Computed values

According to r²SCAN, rock salt strontium monotelluride has a formation energy of -2.04 eV/atom. According to MS2, orthorhombic tantalum nickel sulfide (Ta2NiS5) (space group No. 63) has a formation energy of -0.94 eV/atom. At the rev-vdW-DF2 level, phenacite (beryllium orthosilicate) shows a formation energy of -2.93 eV/atom. In the lab, it shows a formation enthalpy of -2149.3 kJ/mol (phenacite, 298 K). According to revPBE+D3, pyrite-type platinum diantimonide (space group No. 205) has a formation energy of -0.49 eV/atom. Experimentally, PtSb2 (Pa-3) has a formation enthalpy of -0.5514 eV/atom (powder, high-temperature direct synthesis calorimetry). At the RPBE level, ErAu2 (space group I4/mmm) shows a formation energy of -0.88 eV/atom. At the PBE level, orthorhombic Rh2Si (space group No. 62) shows a formation energy of -0.72 eV/atom. According to SCAN, hexagonal AlSc2 (space group No. 194) has a formation energy of -0.37 eV/atom. According to LDA, orthorhombic FeBiBa2S5 (space group No. 62) has a formation energy of -1.22 eV/atom. According to RPA, L21 SnCuRh2 (based on the r2SCAN crystal structure) (remark: from white Sn) has a formation energy of -0.44 eV/atom. According to B3LYP, MnAl2O4 spinel (space group Fd-3m) has a formation energy of -3.03 eV/atom. Experimentally, MnAl2O4 (Fd-3m) has a formation enthalpy of -2100 kJ/mol (298 K). According to revTPSS, orthorhombic Pb4V2O21Se6 (space group No. 43) has a formation energy of -1.22 eV/atom. According to r²SCAN+rVV10, corrected for spin-orbit coupling, rock salt europium(II) telluride has a formation energy of -1.97 eV/atom. Measurements on it find a formation enthalpy of -389.9 kJ/mol. At the LDA level, HoB2 (space group P6/mmm) shows a formation energy of -0.67 eV/atom. At the r²SCAN+D4 level, inverse spinel magnesium thioindate (space group No. 74) shows a formation energy of -1.06 eV/atom. At the PBE level, orthorhombic perovskite terbium scandate shows a formation energy of -3.52 eV/atom. According to revTPSS, orthorhombic Mg2GeSe4 (space group No. 62) has a formation energy of -0.93 eV/atom.